Computed values

PBE+D3(BJ) gives YOI (space group P4/nmm, No. 129) (on the lattice of LaOI) a mean distance to the nearest neighbour of 2.688 Å and a mean distance from the Y site to its 4 nearest neighbours of 2.294 Å.

GW (G0W0@PBE) gives GaN (-1.5% biaxial strain in the (0001) plane) a calculated smallest direct gap of 2.925 eV. As measured, unstrained GaN (wurtzite, P63mc) has a band gap of 3.5 eV.

DFT-PBE gives CaO2 (space group I4/mmm, No. 139) an energy of formation of -1.86 eV per atom. When it is measured, the formation enthalpy is -157.5 kcal/mol (CaC2 type, 298 K).

PBE+D3(BJ) gives Sb2S2Te (space group I4/mmm, No. 139) (remark: without LO-TO splitting) a top optical phonon of 299 cm⁻¹.

DFT-PBEsol gives ordered Ga0.5Al0.5As (space group P-4m2, No. 115) (-3% biaxial strain in the (001) plane) (remark: without LO-TO splitting) a top optical phonon of 404 cm⁻¹.

MACE-MPA-0 (machine-learned potential) predicts that Ti7Ag3Al4 (space group P4mm, No. 99) has an energy of formation of -0.21 eV per atom.

DFT-PBE predicts that BaPbZr2O6 (space group Pmm2) (+2% biaxial strain in the (001) plane) has an energy relative to the unstrained cell of 8.778 meV/atom and a mean in-plane stress, positive in tension of 4.828 GPa.

r2SCAN+rVV10 predicts that orthorhombic ZnSb (space group Pbca, No. 61) (-2% uniaxial strain along [100]) has an energy relative to the unstrained cell of 2.670 meV/atom and a uniaxial stress, positive in tension of -1.791 GPa.